Calculated properties

PBEsol run on orthorhombic TiWSiGe (space group Pmm2, #25) finished: phonon-limited resistivity at 300 K = 27.1 μΩ cm
r²SCAN run on orthorhombic CuPdYLa (space group Amm2, #38) finished: phonon-limited resistivity at 300 K = 38.1 μΩ cm
r²SCAN run on cubic InAg2Lu (space group Fm-3m, #225), in the unit cell of ScAg2In finished: phonon-limited resistivity at 300 K = 15.4 μΩ cm
PBEsol run on V2AlC MAX phase (space group P63/mmc), -1.5% biaxial strain in the (10-10) plane finished: phonon-limited resistivity at 300 K = 15.0 μΩ cm; vs measured: unstrained V2AlC (P63/mmc): resistivity 80 μΩ cm (polycrystal, 295 K, four-probe)
PBEsol run on BaCaAuGa (space group R3m) finished: phonon-limited resistivity at 300 K = 57.2 μΩ cm
PBEsol run on tetragonal ZnLa2O2 (space group I4/mmm, #139) (remark: doubtful) finished: phonon-limited resistivity at 300 K = 83.3 μΩ cm
PBEsol run on MoNi2Cu (space group P4/mmm), on the lattice of MoPt2Cu finished: phonon-limited resistivity at 300 K = 19.4 μΩ cm
PBEsol run on CoNiGeSi (space group Pmc21), on the lattice of PdNiGeSi finished: phonon-limited resistivity at 300 K = 66.2 μΩ cm
r²SCAN run on L21 GaCu2Sc finished: phonon-limited resistivity at 300 K = 17.3 μΩ cm
PBEsol run on rhombohedral Hf2CAl (space group R3m, #160) finished: phonon-limited resistivity at 300 K = 16.6 μΩ cm
r²SCAN run on cubic molybdenum (space group Im-3m, #229), +0.8% isotropic strain within the (111) plane finished: phonon-limited resistivity at 300 K = 5.6 μΩ cm; vs measured: unstrained Mo (Im-3m): resistivity 5 μΩ cm
r²SCAN run on orthorhombic dimolybdenum carbide (space group Pnnm, #58) finished: phonon-limited resistivity at 300 K = 21.9 μΩ cm; vs measured: Mo2C (phase not stated): resistivity 98 μΩ cm (298 K)
PBEsol run on monoclinic VWGe2Si2 (space group Cm, #8) finished: phonon-limited resistivity at 300 K = 17.2 μΩ cm
PBEsol run on tetragonal Zn3AuCa (space group I4mm, #107) finished: phonon-limited resistivity at 300 K = 14.3 μΩ cm
PBEsol run on trigonal MoTiZrN3 (space group P312, #149) finished: phonon-limited resistivity at 300 K = 41.7 μΩ cm
PBEsol run on AuPd4In (space group P3m1), on the lattice of AuAg4In finished: phonon-limited resistivity at 300 K = 27.7 μΩ cm